Computed values

Calculations on SnSiO$_{4}$ (Cmmm, no. 65) with SevenNet-l3i5 (machine-learned potential) yield a shear modulus (Hill average) of 122.0 GPa and a Young's modulus (Hill average) of 308.0 GPa. With r2SCAN, we obtain for YTaS4 (C2/c) a density of 5.074 g/cm³, a mean distance to the nearest neighbour of 2.431 Å, a lattice constant a of 7.894 Å, a lattice constant b of 13.51 Å, a lattice constant c of 6.105 Å and a β of the conventional cell of 126.8 °. With MACE-MPA-0 (machine-learned potential), we obtain for RuAgO$_{3}$ (Fd-3m, no. 227) a formation energy of -0.75 eV per atom. With PW91, we obtain for rock-salt PbSe (Fm-3m) (+1.6% biaxial strain in the (001) plane, other dimensions held) (remark: without LO-TO splitting) a highest zone-center phonon frequency of 38 cm⁻¹. As measured, unstrained PbSe (NaCl type, Fm-3m) has a zone-centre TO phonon of 44 cm⁻¹ (77 K). Calculations on PtPdSi$_{2}$ (P2$_{1}$/m, no. 11) with PBE yield a formation energy of -0.62 eV per atom. With PBE+rVV10L, we obtain for SrCaMn2O6 (P4/mmm) (remark: not the ground state; doubtful) a density of states within about 0.2 eV of the Fermi level of 0.188 states/eV per atom and a spin polarisation near the Fermi level of 92.99 %. Calculations on Ti3CoSi8 (Pm-3m) (on the lattice of CoNi3Si8) with PBE yield a mean distance to the nearest neighbour of 2.209 Å and a mean distance from the Ti site to its 8 nearest neighbours of 2.416 Å. With PBEsol, we obtain for CuGaS$_{2}$ (Amm2, no. 38) a volume of 18.4 Å³ per atom. In experiments on CuGaS2 (I-42d), the volume is 18.72 Å³/atom (diffraction). Calculations on ZnF2 (P3121) with PBEsol yield a hole mass (harmonic mean over directions) of 2.842 m_e. Calculations on LaScAl$_{2}$O$_{6}$ (Imm2, no. 44) (pressurized to 1.5 GPa) with PBE0 yield a computed smallest direct gap of 6.251 eV. Calculations on cubic LaCrO3 with WC (remark: not the ground state) yield a net magnetic moment of 0.60 μB per atom. Calculations on AgTlVO4 (Pnma) with PBE+U yield a largest spin moment on one atom of 0.000 μB. Calculations on Sr$_{2}$FeTaO$_{6}$ (P4/mmm, no. 123) (ε_[100] = +1.6%, uniaxial) with SevenNet-0 (machine-learned potential) yield an energy relative to the unstrained cell of 2.687 meV/atom and a uniaxial stress, positive in tension of 4.039 GPa. Calculations on BaSrW2O6 (P4/mmm) with PET-OMat-S (machine-learned potential) yield a shear modulus (Hill average) of 58.01 GPa, a Young's modulus (Hill average) of 154.3 GPa, an elastic constant C11 of 250.6 GPa, an elastic constant C12 of 105.8 GPa, an elastic constant C13 of 101.3 GPa and an elastic constant C33 of 242.9 GPa. Calculations on AlScO$_{3}$ (C2/m, no. 12) with PBEsol yield a mean distance from the Al site to its 4 nearest neighbours of 1.787 Å. With CHGNet 0.3.0 (machine-learned potential), we obtain for InPNi$_{2}$O$_{6}$ (R3, no. 146) a lowest optical phonon at the zone centre (negative if imaginary) of 116.9 cm⁻¹. With PBE, we obtain for ScCo$_{3}$B$_{2}$ (P6/mmm, no. 191) (-0.75% (11-20) biaxial strain) a strain normal to the (11-20) plane of 0.525 %. With PBE, we obtain for rhombohedral Bi (R-3m) a lattice constant a of 4.585 Å, a lattice constant c of 12.14 Å, a density of 9.416 g/cm³ and a mean distance to the nearest neighbour of 3.107 Å. When Bi (R-3m) is measured, a = 4.55 Å (hexagonal axes) and the density is 9.8 g/cm³ (native bismuth). Calculations on W$_{3}$MoS$_{8}$ (Imm2, no. 44) with PBE+D3(BJ) yield a lattice constant a of 3.153 Å, a lattice constant b of 24.23 Å, a lattice constant c of 5.461 Å, a density of 7.198 g/cm³, a mean distance to the nearest neighbour of 2.404 Å and a shortest distance from W to its first shell of neighbours of 2.399 Å. Calculations on LuAl$_{3}$O$_{6}$ (R3, no. 146) with PBE yield a lattice constant a of 5.040 Å, a lattice constant c of 13.39 Å, a density of 5.951 g/cm³, a mean distance to the nearest neighbour of 1.915 Å, a shortest distance from Al to its first shell of neighbours of 1.867 Å and a longest distance from Al to its first shell of neighbours of 2.017 Å. With MACE-MPA-0+D3(BJ) (machine-learned potential), we obtain for Y$_{2}$GaInN$_{4}$ (R3m, no. 160) (remark: doubtful: the cell is unstable against strain in DFT) a shear modulus (Hill average) of 57.82 GPa, a Young's modulus (Hill average) of 155.2 GPa, an elastic constant C11 of 256.2 GPa, an elastic constant C12 of 130.6 GPa, an elastic constant C13 of 95.07 GPa and an elastic constant C33 of 316.4 GPa. With PBEsol, we obtain for W$_{3}$Hf$_{5}$Si$_{6}$Ge$_{2}$ (Pmm2, no. 25) (ε_[010] = -1.2%, uniaxial) a volume of 16.5 Å³ per atom. Calculations on La$_{2}$IrSn$_{4}$ (Amm2, no. 38) (+1% (010) biaxial strain) with PBEsol yield a longest distance from Sn to its first shell of neighbours of 3.315 Å and a strain normal to the (010) plane of -0.857 %. Calculations on SnSi$_{3}$O$_{8}$ (P3, no. 143) with rigid-ion Morse (force field) yield a volume of 18.5 Å³ per atom. With LAK, we obtain for D019 Fe$_{3}$Sn (AFM, alternating (0001) planes) a computed band gap of 0.00 eV. With MACE-MPA-0 (machine-learned potential), we obtain for GeTa$_{4}$C$_{4}$Sn (P3m1, no. 156) a lowest optical phonon at the zone centre (negative if imaginary) of 35.99 cm⁻¹. With PBE, we obtain for rock-salt VN (Fm-3m) (remark: without LO-TO splitting) a highest zone-center phonon frequency of 368 cm⁻¹. Calculations on Ba$_{2}$PbSn$_{3}$O$_{9}$ (P4/mmm, no. 123) (ε_[100] = +2%, uniaxial) with r2SCAN yield a lattice constant c of 12.29 Å, a density of 7.707 g/cm³, a mean distance to the nearest neighbour of 2.225 Å, a shortest distance from O to its first shell of neighbours of 2.022 Å, a longest distance from O to its first shell of neighbours of 2.100 Å and a mean transverse strain of -0.471 %. Calculations on β-NiAl (under uniaxial strain of +2% in the [111] direction, other dimensions fixed) with PBEsol (remark: without LO-TO splitting) yield a highest zone-center phonon frequency of 300 cm⁻¹. With PBEsol, we obtain for InAl$_{3}$B$_{2}$N$_{6}$ (P3m1, no. 156) a computed band gap of 0.98 eV. Calculations on Al$_{2}$NP (P3m1, no. 156) (pressurized to 6 GPa) with HSEsol yield a computed band gap of 0.18 eV. With HSE06@PBE, we obtain for RbLiTa$_{2}$O$_{6}$ (Fm-3m, no. 225) a computed band gap of 3.99 eV.